DFT results

We ran HSEsol on 4H-SiC (space group P63mc) and found that its computed smallest direct gap is 4.340 eV. Experimentally, SiC (3C, F-43m) has a smallest direct gap of 6.0 eV (298 K).
When ordered ZnS0.5Se0.5 (space group P3m1) is calculated with GGA-PBE, the electron effective mass is 0.14 m_e.
When VMoO5 (space group Amm2) is calculated with GGA-PBEsol, the volume is 12.2 Å³/atom. Experiment gives VMoO5 (P4/n) a volume of 13.30 Å³/atom (diffraction).
When In3Se2S (space group Cm) is calculated with PBE0@PBE, the computed smallest direct gap is 1.590 eV.
We ran GGA-PBEsol on Ta5V2C6Si (space group R3m) ((0001)-plane biaxial strain: +1%) and found that its volume is 11.4 Å³/atom.
We ran MACE-MPA-0+D3(BJ) (machine-learned potential) on Cs2CuInI6 (space group Fm-3m) (pressure: 4 GPa) and found that its volume is 34.5 Å³/atom.
When β-Si3N4 ((0001)-plane biaxial strain: +2%) is calculated with GGA-PBEsol, the electron effective mass is 0.81 m_e. Experiment gives Si3N4 (amorphous) an electron mass of 0.5 m_e (film, approximate value).
When ZrPtS4 (space group P2/m) is calculated with GGA-PBE, the electron effective mass is 0.43 m_e.